L12 ScAl₃ in Pm3̄m, cubic was studied in PBE, where its N(E) within ~0.2 eV of E_F equals 0.325 states/eV per atom and its mean Fermi speed equals 7.367 10⁵ m/s.

hcp Zn in P63/mmc was studied in r2SCAN, where its N(E) within ~0.2 eV of E_F equals 0.173 states/eV per atom, its mean Fermi speed equals 15.16 10⁵ m/s, its polarization-averaged intraband plasma energy equals 9.243 eV, its ħω_p,ab equals 8.526 eV, its unscreened plasma frequency along c equals 10.53 eV and its (ρλ)_avg over directions equals 9.467 10⁻¹⁶ Ω m². In experiments on Zn (P63/mmc), the plasma energy is 10 eV.

Within PBEsol, ZrHfCN in P4/mmm, tetragonal is found to have a N(E) within ~0.2 eV of E_F of 0.234 states/eV per atom, a mean Fermi speed of 8.520 10⁵ m/s, a Voigt–Reuss–Hill shear modulus of 193.6 GPa, an aggregate Young's modulus Y (VRH) of 465.6 GPa, a C11 of 508.5 GPa and a C12 of 166.1 GPa.

body-centered cubic Li (ε_biax = +1.6% in the (001) plane) was studied in LDA, where its N(E) within ~0.2 eV of E_F equals 0.476 states/eV per atom, its mean Fermi speed equals 8.208 10⁵ m/s, its polarization-averaged intraband plasma energy equals 6.849 eV, its ħω_p,ab equals 6.822 eV, its unscreened plasma frequency along c equals 6.904 eV and its (ρλ)_avg over directions equals 8.944 10⁻¹⁶ Ω m². In experiments on unstrained Li (Im-3m), the plasma energy is 6.4 eV (by fitting optical data).

Ba2N in R-3m (+3% biaxial strain in the (0001) plane, other dimensions held) was studied in PBEsol, where its N(E) within ~0.2 eV of E_F equals 0.634 states/eV per atom, its mean Fermi speed equals 2.767 10⁵ m/s, its polarization-averaged intraband plasma energy equals 2.102 eV, its ħω_p,ab equals 2.487 eV, its unscreened plasma frequency along c equals 0.942 eV and its (ρλ)_avg over directions equals 32.99 10⁻¹⁶ Ω m².

Nb₂SC MAX phase in P6₃/mmc, hexagonal was studied in AM05, where its N(E) within ~0.2 eV of E_F equals 0.414 states/eV per atom.

Within LDA, SiPt in Pmma, orthorhombic is found to have a N(E) within ~0.2 eV of E_F of 0.344 states/eV per atom.

rock-salt NbC in Fm-3m was studied in r2SCAN, where its N(E) within ~0.2 eV of E_F equals 0.352 states/eV per atom, its mean Fermi speed equals 8.495 10⁵ m/s, its polarization-averaged intraband plasma energy equals 7.657 eV and its (ρλ)_avg over directions equals 7.162 10⁻¹⁶ Ω m².

Within r2SCAN, GePdSi in P4/nmm is found to have a N(E) within ~0.2 eV of E_F of 0.455 states/eV per atom, a polarization-averaged intraband plasma energy of 7.985 eV, a ħω_p,ab of 7.835 eV, an unscreened plasma frequency along c of 8.275 eV, a (ρλ)_avg over directions of 7.755 10⁻¹⁶ Ω m² and an in-plane ρλ product of 8.031 10⁻¹⁶ Ω m².

RuIrSi₂ in P4/mmm, tetragonal (lattice parameters set to RuCoSi₂ values) was studied in PBEsol, where its N(E) within ~0.2 eV of E_F equals 0.619 states/eV per atom and its mean Fermi speed equals 3.669 10⁵ m/s.

Within PBE, IrRhCu6 in P-6m2 is found to have a N(E) within ~0.2 eV of E_F of 0.908 states/eV per atom.

Ta2ZrC3 in I4/mmm was studied in optB88-vdW, where its N(E) within ~0.2 eV of E_F equals 0.308 states/eV per atom.